First-principles data

Q: What does SevenNet-0 (machine-learned potential) give for Sc4InB2N7 (Cm, No. 8) (+1% biaxial strain in the (001) plane, other dimensions held)?
A: The strain energy Es is 2.252 meV atom⁻¹ and the average in-plane normal stress (+ tensile, − compressive) is 2.944 GPa.

Task: estimate the PET-OMAD-S (machine-learned potential) result for wurtzite gallium mononitride (-1% uniaxial strain along [0001]).
Answer: strain energy Es 1.182 meV atom⁻¹ and axial stress under uniaxial loading (tensile positive) -3.369 GPa

Task: estimate the GW (G0W0@PBE) result for NaLaPI (P4/mmm, No. 123) (on the lattice of NaLaAsI).
Answer: calculated band gap 0.6 eV

Task: estimate the PET-MAD-S 1.6 (machine-learned potential) result for Ca3SiS (P3m1, No. 156) (at 2 GPa).
Answer: mean atomic volume 26 Å^3/atom

Q: What does rVV10 give for SnGe4SeTe4 (R3m, No. 160) (+2.4% biaxial strain in the (0001) plane, other dimensions held)?
A: The avg. NN distance rNN is 2.910 Å, the shortest Se nearest-neighbour distance is 2.897 Å and the maximum distance from Se to its first-shell neighbors is 3.283 Å.

Task: estimate the DFT-PBEsol result for hafnium(IV) silicate (HfSiO4) (P-4m2, No. 115) (remark: doubtful).
Answer: calculated smallest valence-to-conduction band gap at the same k-point 2.447 eV

Q: What does LDA (VWN) give for Ru3Ir (Pmm2, No. 25) (-0.75% biaxial strain in the (010) plane)?
A: The DOS near EF (about ±0.2 eV) is 0.807 states/eV per atom and the ⟨vF⟩ is 5.867 10⁵ m/s.

Q: What does DFT-PBE give for Al4N3P (Pm) (+1.5% biaxial strain in the (001) plane, other dimensions held)?
A: The avg. NN distance rNN is 1.977 Å, the shortest N nearest-neighbour distance is 1.882 Å and the maximum distance from N to its first-shell neighbors is 2.043 Å.

Task: estimate the DFT (LDA) result for Co2B (I4/mcm) (+2% biaxial strain in the (001) plane).
Answer: calculated band gap 0.0 eV
As measured, unstrained Co2B (I4/mcm) has a band gap of 0 eV (a metal, no gap).

Task: estimate the PBE+D3(BJ) result for BiSbSe3 (Cm, No. 8) (remark: doubtful: the gap is so narrow that the bands may be crossed or inverted).
Answer: calculated smallest valence-to-conduction band gap at the same k-point 0.152 eV

Task: estimate the AM05 result for yttrium orthoniobate (YNbO4) (P2/c, No. 13).
Answer: heat of formation -3.3 eV atom⁻¹

Task: estimate the WC result for Mo3ReS8 (P-6m2, No. 187) (remark: doubtful: it includes the strain energy of another functional's geometry).
Answer: heat of formation -0.9 eV atom⁻¹

Task: estimate the DFT-PBE result for rock-salt lead monotelluride (Fm-3m, No. 225) (+2% uniaxial strain along [001]) (remark: doubtful).
Answer: average ε∞ 25.74 and directionally averaged long-wavelength refractive index 5.073
Experiment gives unstrained PbTe (cubic, Fm-3m) an electronic permittivity of 33. Experiment gives unstrained PbTe (rock-salt, Fm-3m) a refractive index of 5.65 (near infrared).

Q: What does DFT-PBE give for MnP-type iron monoarsenide (Pnma, No. 62) (+1.2% shear strain between [001] and [100]) (remark: doubtful)?
A: The DOS near EF (about ±0.2 eV) is 0.288 states/eV per atom.

Q: What does SevenNet-l3i5 (machine-learned potential) give for BaCaHf2O6 (P4/mmm, No. 123)?
A: The C44 is 65.72 GPa, the νH is 0.270, the longitudinal wave velocity of the polycrystalline aggregate is 6.188 km/s, the transverse elastic wave velocity in the polycrystal is 3.474 km/s and the θD from the mean sound velocity is 474.0 K.

Task: estimate the PBE0@PBE result for MgAg6Cl8 (Fm-3m, No. 225) (+1.6% biaxial strain in the (110) plane).
Answer: calculated band gap 3.3 eV

Q: What does DFT-r2SCAN give for rutile titanium(IV) oxide (remark: without LO-TO splitting)?
A: The ω_max(Γ) is 812 cm-1.
When it is measured, the highest zone-centre phonon is 828 cm⁻¹ (300 K, polarised Raman).

Q: What does DFT-PBE give for Ge3Si3N8 (R3) (-0.5% biaxial strain in the (0001) plane)?
A: The mean atomic volume is 11 Å^3/atom.

Q: What does DFT-HSE06 give for 2H-SiC (P63mc)?
A: The calculated band gap is 3.3 eV.
In experiments on it, the band gap is 3.3 eV (2H).

Task: estimate the DFT-r2SCAN result for ZnBi (Pbca, No. 61) (+1.5% biaxial strain in the (001) plane).
Answer: DOS near EF (about ±0.4 eV) 0.099 states/eV per atom

Task: estimate the PET-OMAD-S (machine-learned potential) result for TaNb2CuAl7 (Cm, No. 8).
Answer: polycrystalline shear modulus in the Voigt-Reuss-Hill approximation 75.76 GPa and Hill-averaged Young's modulus 189.8 GPa

Task: estimate the r2SCAN+SOC result for LiZnAuSn (F-43m, No. 216) (at 1.5 GPa).
Answer: mean atomic volume 17 Å^3/atom

Task: estimate the DFT-PBEsol result for CuFe2Co2Ni7 (P-4m2).
Answer: net magnetization 1.0 μB/atom

Q: What does DFT (LDA) give for CuPt-ordered Ga2PAs (R3m) (+0.8% uniaxial strain along [0001])?
A: The calculated smallest valence-to-conduction band gap at the same k-point is 0.498 eV.
Measurements on GaP0.5As0.5 (alloy, F-43m) find a smallest direct gap of 2.04 eV (polycrystal, 1e+17 carriers per cm³, 300 K, electroreflectance).